{"compound": "PbNi2O4", "space_group": "Fd-3m", "method": "HSE06", "V/N [Å³/atom]": 11.7}
{"compound": "MgLa2N2", "space_group": "I4/mmm", "method": "PET-MAD-S 1.6 (machine-learned potential)", "V/N [Å³/atom]": 19.0}
{"compound": "PbSrLi2P2", "space_group": "P-3m1", "method": "GGA-PBEsol", "V/N [Å³/atom]": 20.7}
{"compound": "ZrIr2Zn", "space_group": "P4/mmm", "system": "-1.5% biaxial strain in the (110) plane", "method": "r2SCAN+SOC", "V/N [Å³/atom]": 15.2}
{"compound": "InScY2N4", "space_group": "Cmmm", "system": "at a pressure of 2.5 GPa", "method": "r²SCAN", "V/N [Å³/atom]": 13.3}
{"compound": "Nb3Se2Te4", "space_group": "P3m1", "system": "at 1 GPa", "method": "r2SCAN+rVV10+SOC", "V/N [Å³/atom]": 25.5}
{"compound": "hexagonal diamond Si", "system": "+1% (11-20) biaxial strain", "lab value": "unstrained Si (Fd-3m): volume 20.02 Å³/atom (diffraction)", "method": "GGA-PBEsol", "V/N [Å³/atom]": 20.3}
{"compound": "AlCu2Mo", "space_group": "P2/m", "method": "r²SCAN", "V/N [Å³/atom]": 13.6}
{"compound": "CuTi3", "space_group": "Fm-3m", "lab value": "CuTi3 (P4/mmm): volume 15.53 Å³/atom (diffraction)", "method": "HSE12s", "remark": "doubtful: the cells may be in different spin or electronic states, so their differences needn't come from the stated change", "V/N [Å³/atom]": 16.3}
{"compound": "AlNaAsH", "space_group": "P6_3mc", "system": "at a pressure of 6 GPa", "method": "r²SCAN", "V/N [Å³/atom]": 16.3}
{"compound": "AlGaB2N4", "space_group": "R3m", "system": "-1% (0001) biaxial strain", "method": "PET-OMAD-S (machine-learned potential)", "V/N [Å³/atom]": 8.2}
{"compound": "LiNiBa2", "space_group": "R3m", "method": "PET-OMat-S (machine-learned potential)", "V/N [Å³/atom]": 36.6}
{"compound": "V3Ta2TiC3", "space_group": "P3m1", "method": "r2SCAN+SOC", "V/N [Å³/atom]": 12.2}
{"compound": "AlBN2", "space_group": "Cm", "system": "at a pressure of 4.5 GPa", "method": "r2SCAN+rVV10", "V/N [Å³/atom]": 8.8}
{"compound": "SnZnAu2La", "space_group": "F222", "method": "optB88-vdW", "V/N [Å³/atom]": 23.2}
{"compound": "RuB", "space_group": "P-6m2", "system": "+3.6% biaxial strain in the (11-20) plane", "method": "r²SCAN", "V/N [Å³/atom]": 10.6}
{"compound": "NiTiAs", "space_group": "P6_3/mmc", "method": "AM05", "V/N [Å³/atom]": 13.5}
{"compound": "Ru2MoNb3", "space_group": "P4/mmm", "method": "MACE-MPA-0 (machine-learned potential)", "V/N [Å³/atom]": 16.4}
{"compound": "Al2Ga2As3Sb", "space_group": "Fmm2", "method": "GGA-PBEsol", "V/N [Å³/atom]": 24.2}
{"compound": "CdZn2In2O6", "space_group": "R3m", "system": "at 10 GPa", "method": "r²SCAN", "V/N [Å³/atom]": 12.6}
{"compound": "ordered Hf0.5Zr0.5B", "space_group": "Amm2", "method": "GGA-PBEsol", "V/N [Å³/atom]": 12.9}
{"compound": "rock salt SnTe", "lab value": "volume 31.11 Å³/atom (diffraction)", "method": "vdW-DF3-opt1", "V/N [Å³/atom]": 31.6}
{"compound": "Zn4SSe3", "space_group": "Cm", "method": "GGA-PBEsol", "V/N [Å³/atom]": 21.5}
{"compound": "ordered Zn0.25Hg0.75Te", "space_group": "Amm2", "method": "r²SCAN", "V/N [Å³/atom]": 35.5}
{"compound": "B4N3P", "space_group": "Cm", "system": "-1.5% biaxial strain in the (001) plane", "method": "r²SCAN", "V/N [Å³/atom]": 7.1}
{"compound": "Al2TeSe4", "space_group": "I4/m", "system": "-1% [110] uniaxial strain", "method": "LDA", "V/N [Å³/atom]": 24.5}
{"compound": "PtF4", "space_group": "Fdd2", "lab value": "volume 12.71 Å³/atom (293 K, diffraction)", "method": "r²SCAN", "V/N [Å³/atom]": 12.7}
{"compound": "PdIrGe", "space_group": "P-62m", "method": "rev-vdW-DF2", "V/N [Å³/atom]": 15.4}
{"compound": "Ta2NbAsP2", "space_group": "Amm2", "system": "-1% uniaxial strain along [001]", "method": "r²SCAN", "V/N [Å³/atom]": 16.3}
{"compound": "AlAu2Pd2", "space_group": "I4/mmm", "method": "AM05", "V/N [Å³/atom]": 15.3}
{"compound": "omega-phase Nb", "system": "+3% [1-100] uniaxial strain", "lab value": "unstrained Nb (Im-3m): volume 18.56 Å³/atom (diffraction)", "method": "LDA", "V/N [Å³/atom]": 17.7}
{"compound": "Na2Pb2S3", "space_group": "C2/m", "system": "-0.75% uniaxial strain along [001]", "method": "GGA-PBEsol", "V/N [Å³/atom]": 28.1}